[DFT-r2SCAN] RuTa2Ti2 (I4/mmm): formation energy = -0.19 eV/atom
[Stillinger-Weber (force field)] Hg4SSeTe2 (R3m): incompressibility = 49 GPa
[HSE03+SOC] CHfN2Zr3 (Imm2): computed E_gap = 0.00 eV
[DFT-HSE06] AlSc2In (Cmcm), on the lattice of MgSc2In: computed E_gap = 0.00 eV
[DFT-PBEsol] Ca2Nb2O7 (calcium pyroniobate) (C2/m): formation energy = -2.98 eV/atom [observed: Ca2Nb2O7 (P21): formation enthalpy = -3346 kJ/mol (298.15 K)]
[DFT-r2SCAN] F8Na6Sr (R-3): electron effective mass = 0.57 mₑ
[PET-OMat-S (machine-learned potential)] YSc2Rh3Ni6 (C2/m): vt (polycrystal) = 2.651 km/s, Debye characteristic temperature from elastic data = 366.1 K
[DFT-r2SCAN] AgSiY (P-6m2): frequency of the lowest Γ-point optical mode (negative values denote imaginary frequencies) = 103.6 cm⁻¹
[DFT-PBEsol] anatase TiO2 (I41/amd), +3% shear strain between [001] and [100] (remark: without LO-TO splitting): maximum zone-center phonon frequency (no LO-TO splitting) = 620 cm⁻¹ [observed: unstrained TiO2 (anatase, I41/amd): highest zone-centre phonon = 639 cm⁻¹ (powder, Raman)]
[DFT-r2SCAN] BaCuInSn2 (Imm2): volume per atom = 26.7 Å^3/atom
[PBEsol+SOC] Cu4Fe2GeS8Si (Pm): maximum atom-resolved spin moment = 3.203 μ_B, largest single-atom μ_orb (magnitude) = 0.108 μ_B
[TASK] Ba2CuFO2 (R-3m): computed lowest direct band-gap energy E_dir = 3.199 eV
[DFT-PBEsol] MgCd2CuO4 (R3m): electronic density of states near the Fermi level (within about 0.2 eV) = 0.423 states/eV per atom, spin polarization near the Fermi level = -50.94 %, maximum atom-resolved spin moment = 0.382 μ_B
[HSE06+D3(BJ)] PSSbSe2 (Cm): computed E_gap = 0.55 eV
[DFT-HSE06] MgPd2Pt (P4/mmm): computed E_gap = 0.00 eV
[AM05] Ba3La4Se9 (R3) (remark: doubtful: it includes the strain energy of another functional's geometry): formation energy = -2.01 eV/atom
[DFT-r2SCAN] Cr4TaTi (F-43m), under biaxial strain of +2% in the (110) plane (remark: without LO-TO splitting): maximum zone-center phonon frequency (no LO-TO splitting) = 403 cm⁻¹
[rVV10] Mo2Se6W (Cm), at 0.5 GPa: volume per atom = 21.1 Å^3/atom
[DFT-r2SCAN] PtSrZn (P6_3/mmc), at the lattice parameters of BaPtZn: frequency of the lowest Γ-point optical mode (negative values denote imaginary frequencies) = 43.35 cm⁻¹, phonon-limited in-plane resistivity ρab at 300 K = 9.896 micro-ohm cm, ρph(300 K) along c = 19.90 micro-ohm cm, electron-phonon coupling constant λ = 0.264, electron mean free path at 300 K = 14.90 nm
[HISS+SOC] BaIrO6Rh (P312), uniaxial strain ∥ [0001]: +1%, transverse dimensions constant (remark: doubtful): computed E_gap = 0.36 eV
[DFT-PBEsol] BiCu4Sn (F-43m): electronic density of states near the Fermi level (within about 0.2 eV) = 0.325 states/eV per atom
[DFT-PBEsol] BiInPd (P6_3mc): frequency of the lowest Γ-point optical mode (negative values denote imaginary frequencies) = 40.71 cm⁻¹
[vdW-DF2] B2Bi5Ga3 (I-4m2): formation energy = 0.42 eV/atom
[DFT-PBEsol] N3Ta2V (Ima2): electronic density of states near the Fermi level (within about 0.4 eV) = 0.253 states/eV per atom, Voigt–Reuss–Hill shear modulus = 182.9 GPa, Young's modulus (Voigt–Reuss–Hill average) = 458.2 GPa, ν (Hill average) = 0.253, longitudinal wave velocity of the polycrystalline aggregate = 6.788 km/s, vt (polycrystal) = 3.905 km/s